With DFT-HSE06, we obtain for the (100) facet of caesium silver bismuth chloride in I4/m (d_slab = 15.1 Å) a calculated energy gap of 2.79 eV. Experiment gives bulk Cs2AgBiCl6 (cubic double perovskite, Fm-3m) a band gap of 2.77 eV (powder, optical absorption).
Calculations on a thin (001)-oriented layer of WAl (film thickness ~11 Å) with DFT-r2SCAN yield a calculated energy gap of 0.00 eV.
With PET-OMat-S (machine-learned potential), we obtain for Ca₃In₂As₄ in C2/m a Debye temperature from elastic constants of 242.4 K.
Calculations on Ba₂MnCrP₄O₁₄ in P1 with DFT-HSE06 yield a mean separation ⟨d⟩ between manganese and its 4 closest neighbors of 2.124 Å.